{"compound": "monoclinic Al3AsGa2Sb4", "space_group": "Cm", "system": "uniaxial [010] strain of -1%", "method": "HSE06 hybrid DFT", "volume [Å³/atom]": 27.7}
{"compound": "tetragonal CdHgMg2Te4", "space_group": "I-4", "system": "ε_biax = +3% in the (001) plane", "method": "HSE06 hybrid DFT", "volume [Å³/atom]": 35.1}
{"compound": "RhGa", "space_group": "P213", "system": "-1% biaxial strain in the (001) plane", "method": "DFT (PBEsol)", "volume [Å³/atom]": 13.7, "experiment": "unstrained RhGa (Pm-3m): volume = 13.55 Å³/atom (diffraction)"}
{"compound": "monoclinic NiSi4TiW2", "space_group": "Pm", "system": "uniaxial [010] strain of +2.4%", "method": "r2SCAN+rVV10", "volume [Å³/atom]": 13.6}
{"compound": "rhombohedral AlCu4", "space_group": "R-3m", "method": "DFT (PBEsol)", "volume [Å³/atom]": 12.1}
{"compound": "cubic CoCr3", "space_group": "Pm-3n", "method": "r2SCAN meta-GGA", "volume [Å³/atom]": 11.1}
{"compound": "orthorhombic ordered Sn0.25Si0.25Ge0.5", "space_group": "Amm2", "method": "WC", "volume [Å³/atom]": 25.3}
{"compound": "tetragonal Al5FeHf", "space_group": "P4/mmm", "system": "at 5 GPa", "method": "PET-OMAD-S (machine-learned potential)", "volume [Å³/atom]": 15.1}
{"compound": "hexagonal In3La3RhSn2", "space_group": "P-62m", "method": "PET-MAD-S 1.6 (machine-learned potential)", "volume [Å³/atom]": 27.0}
{"compound": "hexagonal Se4W3", "space_group": "P63/m", "method": "GFN1-xTB (tight binding)", "remark": "doubtful: it relaxed to a cell whose proportions differ from the given one's by over 8%", "volume [Å³/atom]": 21.5}
{"compound": "YSc2Hf3N6", "space_group": "C2/m", "system": "+1% biaxial strain in the (010) plane", "method": "r2SCAN meta-GGA", "volume [Å³/atom]": 12.1}
{"compound": "tetragonal Ge2O8TaY", "space_group": "I-4m2", "method": "CHGNet 0.3.0 (machine-learned potential)", "volume [Å³/atom]": 12.3}